Computed values

With PBE, we obtain for ordered AlAs0.5P0.5 (P-4m2, No. 115) (uniaxially strained by -0.5% along [110]) a length of lattice vector a of 3.965 Å, a c of 5.625 Å, a crystallographic density Dx of 3.001 g/cm^3, a mean nearest-neighbour distance of 2.416 Å, a minimum distance from Al to its nearest neighbors of 2.402 Å and a maximum distance from Al to its first-shell neighbors of 2.461 Å.

Calculations on Mn2PCl (P3m1, No. 156) (AFM stacking of FM (11-20) layers) with PBEsol yield a crystallographic density Dx of 5.067 g/cm^3 and a mean nearest-neighbour distance of 2.242 Å.

With PET-OMAD-S (machine-learned potential), we obtain for wurtzite ZnSe (uniaxially strained by +1% along [0001]) a volume of 22.5 Å^3/atom. Experiment gives unstrained ZnSe (P63mc) a volume of 22.39 Å³/atom (diffraction).

Calculations on IrSbS (Pca21) with PET-OMat-S+D3(BJ) (machine-learned potential) yield a volume of 18.3 Å^3/atom. Experiment gives IrSbS (Pca21) a volume of 18.23 Å³/atom (diffraction).

Calculations on PbZrO2Se (P4/mmm) with LDA yield a conduction-band effective mass of 0.12 m_e.

With MACE-MPA-0 (machine-learned potential), we obtain for Ga5AlP6 (Cm, No. 8) (biaxially strained by +4.5% in the (001) plane) an elastic strain energy of 35.49 meV/atom and a ⟨σ∥⟩ (tension positive) of 5.715 GPa.

Calculations on ordered Ga0.5Al0.5As (P3m1, No. 156) with PBEsol yield a formation energy from the elements of -0.37 eV/atom.

With r²SCAN, we obtain for LuInO3 (R-3c, No. 167) a formation energy from the elements of -2.67 eV/atom.

With rSCAN, we obtain for TaW3Mo2 (Cm, No. 8) a density of states within about 0.2 eV of the Fermi energy of 0.406 states/eV per atom.

With PBE, we obtain for Ca2SnS4 (Ama2, No. 40) a volume of 25.0 Å^3/atom.

Calculations on Ga3AlO6 (R3) (+1.6% biaxial strain in the (0001) plane, other dimensions held) with r²SCAN+D4 yield a harmonic mean of the directional hole effective masses of 1.641 m_e, an elastic strain energy of 9.151 meV/atom and a ⟨σ∥⟩ (tension positive) of 9.422 GPa.

Calculations on hydrophilite (CaCl2) (biaxially strained by +1% in the (100) plane) with HSE06 yield a calculated bandgap energy of 7.12 eV. In experiments on unstrained CaCl2 (Pnnm), the band gap is 10.5 eV (single crystal, XPS and quantum yield).